Computed values

PBEsol run on CsKSe (space group F-43m) finished: lowest Γ-point phonon frequency excluding acoustic modes (imaginary reported as negative) = 85.34 cm^-1, average high-frequency dielectric constant = 3.536, static refractive index n(0) averaged over directions = 1.880, extraordinary minus ordinary refractive index = 0.000
HSE06 run on orthorhombic PbGe2Si5 (space group Pmm2, no. 25) finished: lowest Γ-point phonon frequency excluding acoustic modes (imaginary reported as negative) = 57.06 cm^-1
optB88-vdW run on cubic CdLa3O (space group Pm-3m, no. 221), uniaxial strain ∥ [110]: +2%, transverse dimensions constant finished: lowest Γ-point phonon frequency excluding acoustic modes (imaginary reported as negative) = 62.72 cm^-1
HSE06 run on HfTiMnNi (space group P4mm) finished: lowest Γ-point phonon frequency excluding acoustic modes (imaginary reported as negative) = 115.4 cm^-1
MACE-MPA-0 (machine-learned potential) run on rhombohedral CrMo3Ru2 (space group R-3m, no. 166), ε_biax = +2.4% in the (11-20) plane, all other strains zero finished: lowest Γ-point phonon frequency excluding acoustic modes (imaginary reported as negative) = 52.50 cm^-1
PBEsol run on tetragonal Ba3CaSe4 (space group P4/mmm, no. 123), -1.5% strain applied along the [110] axis finished: lowest Γ-point phonon frequency excluding acoustic modes (imaginary reported as negative) = 37.54 cm^-1, average high-frequency dielectric constant = 5.640, static refractive index n(0) averaged over directions = 2.375
BLYP run on Cu3Au-type PtCu3 finished: lowest Γ-point phonon frequency excluding acoustic modes (imaginary reported as negative) = 111.5 cm^-1
MACE-MPA-0 (machine-learned potential) run on tetragonal RuRh2Pd (space group P4/mmm, no. 123) finished: lowest Γ-point phonon frequency excluding acoustic modes (imaginary reported as negative) = 107.9 cm^-1
PBEsol run on tetragonal Zn2SSe (space group I-42d, no. 122), (110) in-plane biaxial strain of -1% finished: lowest Γ-point phonon frequency excluding acoustic modes (imaginary reported as negative) = 74.67 cm^-1
PET-MAD-S 1.6 (machine-learned potential) run on Cd2Sn2AsBiSb2 (space group C2), on the lattice of Zn2Sn2AsBiSb2 finished: lowest Γ-point phonon frequency excluding acoustic modes (imaginary reported as negative) = 10.30 cm^-1
r2SCAN+D3(BJ) run on trigonal H2Cd2O3 (space group P-3m1, no. 164) finished: lowest Γ-point phonon frequency excluding acoustic modes (imaginary reported as negative) = 72.30 cm^-1
PBEsol run on monoclinic PtCu2Al2 (space group Cm, no. 8) finished: lowest Γ-point phonon frequency excluding acoustic modes (imaginary reported as negative) = 119.2 cm^-1, λ_e-ph = 0.315, conduction-electron mean free path at room temperature = 11.68 nm
MACE-MPA-0 (machine-learned potential) run on monoclinic NaCrTiS4 (space group Cm, no. 8) finished: lowest Γ-point phonon frequency excluding acoustic modes (imaginary reported as negative) = 47.59 cm^-1
PET-MAD-S 1.6 (machine-learned potential) run on cubic Sc2CuPd (space group Fm-3m, no. 225) finished: lowest Γ-point phonon frequency excluding acoustic modes (imaginary reported as negative) = 74.12 cm^-1
r2SCAN run on cubic SrAlO3 (space group Pm-3m, no. 221), strained +1.5% in shear between [110] and [001] finished: lowest Γ-point phonon frequency excluding acoustic modes (imaginary reported as negative) = 199.1 cm^-1
PBEsol run on monoclinic Cd6TeS4Se (space group Cm, no. 8) finished: lowest Γ-point phonon frequency excluding acoustic modes (imaginary reported as negative) = 36.49 cm^-1
PBEsol run on trigonal MgHg2Zn3S6 (space group P3m1, no. 156) finished: lowest Γ-point phonon frequency excluding acoustic modes (imaginary reported as negative) = 21.07 cm^-1
HSE06 run on cubic TiNi2 (space group Fd-3m, no. 227) finished: lowest Γ-point phonon frequency excluding acoustic modes (imaginary reported as negative) = -78.22 cm^-1
PET-MAD-S 1.6 (machine-learned potential) run on Cd4ZnSTe4 (space group R3m) finished: lowest Γ-point phonon frequency excluding acoustic modes (imaginary reported as negative) = 20.67 cm^-1
r2SCAN+rVV10 run on trigonal Tl2Al2SeTe3 (space group P3m1, no. 156) finished: lowest Γ-point phonon frequency excluding acoustic modes (imaginary reported as negative) = 15.90 cm^-1
PBEsol run on Y2Se3 (space group R-3c), on the lattice of Sc2Se3 finished: lowest Γ-point phonon frequency excluding acoustic modes (imaginary reported as negative) = -48.67 cm^-1
PET-OMAD-S (machine-learned potential) run on rhombohedral Zn3In2O6 (space group R3m, no. 160), (0001) in-plane biaxial strain of -1.5% finished: lowest Γ-point phonon frequency excluding acoustic modes (imaginary reported as negative) = 50.67 cm^-1
r2SCAN run on cubic Au7Co (space group Fm-3m, no. 225) (remark: not the ground state) finished: lowest Γ-point phonon frequency excluding acoustic modes (imaginary reported as negative) = 37.61 cm^-1
PBEsol run on hexagonal diamond silicon, -1% strain applied along the [0001] axis finished: lowest Γ-point phonon frequency excluding acoustic modes (imaginary reported as negative) = 88.57 cm^-1, lattice thermal conductivity at room temperature, averaged over x, y and z = 102.5 W/mK, κ_L (⊥ c, 300 K) = 105.6 W/mK, c-axis lattice thermal conductivity at room temperature = 96.29 W/mK, κ_l,avg (300 K, no isotope scattering) = 107.4 W/mK; vs measured: unstrained Si (Fd-3m): thermal conductivity = 156 W/(m K) (300 K, handbook value); unstrained Si (diamond, Fd-3m): thermal conductivity = 1.45 W/(cm K) (300 K), thermal conductivity = 1.48 W/(cm K) (300 K)